DFT results

rhombohedral intermetallic Ti3Mg2 (space group R-3m), -0.8% biaxial strain in the (0001) plane by LDA (VWN) => net spin moment 0.32 μB per atom
tetragonal silver scandium indium sulfide (Ag2ScInS4) (space group I-4), +2.4% shear strain between [001] and [100] by DFT-HSE06 => calculated energy gap 2.61 eV
trigonal BaMg2PAs (space group P3m1) by GW (G₀W₀@HSE06) => calculated energy gap 1.99 eV
monoclinic InSb3STe5 (space group Cm) by r2SCAN-L => calculated energy gap 0.41 eV
BiIn2LaTe6 (space group Cm) by BEEF-vdW => calculated smallest direct gap 0.655 eV
orthorhombic cesium tin phosphide (Cs2SnP2) (space group Ibam) by DFT-HSE06 => formation energy -0.44 eV/atom
monoclinic strontium magnesium oxide (SrMgO4) (space group C2) by DFT-HSE06 => calculated smallest direct gap 5.468 eV
cubic intermetallic IrRhCuGa (space group F-43m) by DFT-r2SCAN => wavenumber of the lowest-lying optical phonon at the Brillouin zone centre (negative if imaginary) 150.2 cm⁻¹
tetragonal Ag2CuPS4 (space group I-4) by DFT (LDA) => conduction-band effective mass 0.20 m0
tetragonal intermetallic TiPd2 (space group I4/mmm), +1% uniaxial strain along [100] by DFT-HSE06 => volume 15.1 Å³/atom
trigonal InAl5P3Bi3 (space group P3m1) by DFT-PBEsol => wavenumber of the lowest-lying optical phonon at the Brillouin zone centre (negative if imaginary) 16.40 cm⁻¹
Ba2TlSbO6 (space group I4/m) by DFT-HSE06 (remark: without LO-TO splitting) => maximum zone-center phonon frequency (no LO-TO splitting) 727 cm⁻¹
monoclinic Cs4H4S2TeSe (space group Cm) by DFT-r2SCAN => volume 34.6 Å³/atom
cubic calcium lead fluoride (Ca3PbF8) (space group Pm-3m), +1.6% biaxial strain in the (001) plane by DFT-PBEsol => wavenumber of the lowest-lying optical phonon at the Brillouin zone centre (negative if imaginary) 77.21 cm⁻¹, ⟨ε∞⟩ 2.594, long-wavelength refractive index n∞ averaged over polarisation directions 1.611, birefringence n∥ − n⊥ relative to the optic axis -0.011
orthorhombic YInO3, -0.8% biaxial strain in the (010) plane by r2SCAN+D3(BJ) => volume 12.7 Å³/atom [experiment: unstrained YInO3 (P63cm): volume = 13.86 Å³/atom (diffraction)]
trigonal In2Al4P5Sb (space group P3m1) by DFT-HSE06 => calculated smallest direct gap 1.357 eV
tetragonal intermetallic Pd3Cu (space group I4/mmm) by DFT-PBEsol => volume 13.8 Å³/atom
RhAsSe (space group P213), +0.75% biaxial strain in the (111) plane by MN12-SX => calculated energy gap 1.81 eV
rhombohedral rhodium palladium oxide (RhPdO2) (space group R-3m) by r2SCAN+rVV10 => volume 11.9 Å³/atom
YLuO4 (space group C2/m) by r2SCAN+D3(BJ)-ATM (remark: doubtful: it includes the strain energy of another functional's geometry) => formation energy -3.26 eV/atom
orthorhombic HgBiOTe (space group Cmme), at 1.5 GPa by DFT-HSE06 (remark: without LO-TO splitting) => maximum zone-center phonon frequency (no LO-TO splitting) 359 cm⁻¹
trigonal Ga3Al3P2Sb4 (space group P3m1), +1.5% uniaxial strain along [11-20] by DFT-PBEsol => volume 26.0 Å³/atom
YZrPd2 (space group Amm2) by AM05 (remark: doubtful: it includes the strain energy of another functional's geometry) => formation energy -0.71 eV/atom
AgLiSn2Br6 (space group R3), on the lattice of NaLiSn2Br6 by DFT-HSE06 => calculated smallest direct gap 3.799 eV
ZrVNb2N4 (space group P3m1), on the lattice of ZrTaNb2N4 by DFT-HSE06 => DOS near EF (about ±0.2 eV) 0.190 states/eV per atom
tetragonal intermetallic Sc2IrSn (space group P4/mmm) by optPBE-vdW => calculated energy gap 0.00 eV
tetragonal hafnium aluminum sulfide (HfAlS) (space group P4/nmm) by PET-OMAD-S (machine-learned potential) => bulk modulus B0 123 GPa
cubic ordered BaZr0.5Ti0.5O3 (space group Fm-3m), +0.75% uniaxial strain along [111] by DFT-r2SCAN => strain energy 0.637 meV per atom, applied uniaxial stress (σ > 0 for tension) 1.977 GPa
rhombohedral intermetallic SrCaPt3Zn (space group R3m), -0.75% uniaxial strain along [1-100] by DFT-PBEsol => wavenumber of the lowest-lying optical phonon at the Brillouin zone centre (negative if imaginary) 75.44 cm⁻¹
Be2Cd2SeTe3 (space group Amm2) by DFT-PBEsol => volume 26.2 Å³/atom
trigonal B2NP (space group P3m1) by PET-OMAD-S (machine-learned potential) (remark: without LO-TO splitting) => maximum zone-center phonon frequency (no LO-TO splitting) 968 cm⁻¹
rhombohedral tantalum tungsten nitride (TaW2N3) (space group R32), on the lattice of TaNb2N3 by DFT (LDA) => DOS near EF (about ±0.2 eV) 0.459 states/eV per atom